Compound, Space group, System, measured, Functional, Remark, Result
rhombohedral Zr₂GaC, "R3̄m, rhombohedral", -, -, vdW-DF3-opt1, -, atomic volume 16.5 Å^3/atom
orthorhombic LuCuOS, "Cmme, orthorhombic", -, -, DFT-HSE06, -, theoretical lowest direct bandgap 2.172 eV; harmonic mean of the directional hole effective masses 0.481 m_0
tetragonal KLi₂PS₄, "I4̄2m, tetragonal", -, -, SevenNet-0 (machine-learned potential), -, formation energy -0.98 eV per atom
tetragonal LiBGeO₄, "I4̄, tetragonal", -, -, QSGW, -, theoretical lowest direct bandgap 9.495 eV
tetragonal CdAs₂, "I4₁22, tetragonal", under biaxial strain of -3% in the (110) plane, "unstrained CdAs2 (tetragonal, I4122): band gap 1.0 eV", optPBE-vdW, doubtful: the gap is so narrow that the bands may be crossed or inverted, theoretical band gap 0.13 eV
hexagonal SrAuSi, "P6̄m2, hexagonal", -, -, DFT-PBEsol, -, "(ρλ)_avg over directions 14.77 10⁻¹⁶ Ω m²; product of resistivity and electron mean free path in the ab plane 11.77 10⁻¹⁶ Ω m²; ρ × λ parallel to the c axis 30.12 10⁻¹⁶ Ω m²; νH 0.302; polycrystalline longitudinal elastic wave velocity vl 3.885 km/s; speed of sound (shear waves, polycrystal) 2.069 km/s"
tetragonal KS₈, "I4̄m2, tetragonal", -, -, DFT-PBEsol, -, theoretical band gap 0.00 eV
α-YSF, "P4/nmm, tetragonal", -, -, Hartree-Fock+SOC, -, theoretical lowest direct bandgap 8.878 eV
monoclinic MgV₂O₆, "C2/m, monoclinic", -, volume 11.28 Å³/atom (diffraction), DFT-PBEsol, -, atomic volume 13.2 Å^3/atom
Ir2RhPt, Pmm2, -, -, PET-OMat-S (machine-learned potential), -, bulk modulus B0 286 GPa
monoclinic AlSi₃C₃N, "Pm, monoclinic", -, -, PBEsol on HSE06 bands with spin–orbit coupling, -, mean mobility of electrons over crystal directions at 300 K 764.9 cm2/V·s; μp at 300 K (isotropic average) 227.8 cm2/V·s
triclinic Hg₂InAlI₄, "P1, triclinic", "+2.25% (001) biaxial strain, out-of-plane dimension fixed", -, DFT-r2SCAN, -, strain energy Es 2.725 meV per atom; average of the two in-plane principal stresses (tension taken as positive) 0.451 GPa